{"formula": "anti-CdI2-type tantalum hemicarbide", "xc": "DFT (r2SCAN)", "lattice constant a [Å]": 3.110, "lattice constant c [Å]": 4.944, "experiment": "a = 3.106, c = 4.946 Å (293 K, diffraction)"}
{"formula": "cubic dititanium carbide", "case": "barium atom occupying a titanium lattice site, 3.12% Ba", "xc": "DFT (r2SCAN)", "lattice constant a [Å]": 8.682, "mean distance from the doped site to its 3 nearest neighbours [Å]": 2.675, "change in volume per atom [%]": 2.139}
{"formula": "Li2PdBr6", "sg": "P-31m", "xc": "r2SCAN+D3(BJ)", "lattice constant a [Å]": 6.481, "lattice constant c [Å]": 6.260}
{"formula": "Cu2Ag7", "sg": "C2/m, #12", "xc": "DFT (r2SCAN)", "lattice constant a [Å]": 4.101, "lattice constant b [Å]": 4.101, "lattice constant c [Å]": 17.26}